Within PBE+U, monoclinic Mn$_{5}$O$_{8}$ (space group No. 12) is found to have a net magnetization of 1.5 μB per atom.

monoclinic Cd$_{6}$Hg$_{4}$S$_{9}$ (space group No. 5) was studied in r2SCAN meta-GGA, where its enthalpy of formation equals -0.6 eV per atom.

Within G0W0 from r2SCAN (with r2SCAN's spin-orbit coupling added), tetragonal AlNaS$_{4}$Zn$_{2}$ (space group No. 82) is found to have a calculated G0W0+SOC direct band gap of 4.21 eV and a lowest direct bandgap relative to the fundamental bandgap (one-shot GW with spin-orbit interaction) of 0.00 eV.

Within r2SCAN meta-GGA, cubic BeCuGeLi (space group No. 216) is found to have a cell volume per atom of 12 Å³/atom.

monoclinic GaLiN$_{2}$Sr (space group No. 10) was studied in r2SCAN meta-GGA, where its calculated direct gap E$_{g}$^dir equals 1.41 eV.

tetragonal As$_{3}$Mg$_{2}$Mn$_{4}$ (space group No. 129) was studied in r2SCAN meta-GGA (remark: the magnetic order is undecided), where its maximum magnetic moment on an individual atom equals 4.12 Bohr magnetons, its magnetization equals 0.00 T, its magnitude of the spin polarization at the Fermi level equals 0.0 % and its energy of the lowest non-ferromagnetic order relative to the ferromagnetic state equals -103 meV per magnetic atom.

As measured, Ba2CuWO6 (I4/m) has a volume of 13.37 Å³/atom (diffraction). Ba2CuWO6 (space group I4/mmm) was studied in r2SCAN meta-GGA, where its cell volume per atom equals 13 Å³/atom.

Cu3Hg(OH)6Cl2 (space group R-3m) was studied in DFT (PBEsol), where its bandwidth W of the frontier d band equals 1.25 eV, its maximum hopping amplitude t$_{max}$ of the frontier d bands equals 0.177 eV, its electronic dimensionality from the connectivity of the dominant hopping integrals equals 2 and its variation in orbital energy among the frontier d orbitals equals 0.00 eV.

Within r2SCAN meta-GGA, hexagonal Bi$_{3}$CoHf$_{5}$ (space group No. 193) is found to have an enthalpy of formation of -0.2 eV per atom.

Within DFT (PBE), Ti2VSi6 (space group C222) is found to have a net magnetization of 0.0 μB per atom.

LuOF (space group P4/nmm) was studied in HSE06+D3, where its calculated direct gap E$_{g}$^dir equals 6.52 eV, its ρ equals 9.30 g/cc and its decomposition energy ΔE$_{d}$ (compound minus competing phases) equals 30 meV per atom.

When CoSbS (Pmn21) is measured, the density is 6.89 g/cm³ (costibite, calculated from cell, X-ray). Within DFT (PBE), costibite CoSbS (space group Pmn21) is found to have a ρ of 6.83 g/cc, a decomposition energy ΔE$_{d}$ (compound minus competing phases) of 12 meV per atom, a cohesive energy of 3.94 eV per atom and a density of states at the Fermi level of 0.15 per eV per atom.

Pb2HfTiO6 (space group P4mm) was studied in r2SCANh, where its calculated band gap E$_{g}$ equals 2.8 eV.

RaNd2FeO5 (space group I4/mcm, #140) was studied in r2SCAN meta-GGA, where its enthalpy of formation equals -2.9 eV per atom.

rhombohedral CuS$_{2}$ (space group No. 166) was studied in r2SCAN meta-GGA, where its enthalpy of formation equals -0.2 eV per atom.

Tl2AgAlF6 (space group Fm-3m) was studied in HSE06 hybrid DFT, where its calculated band gap E$_{g}$ equals 5.0 eV.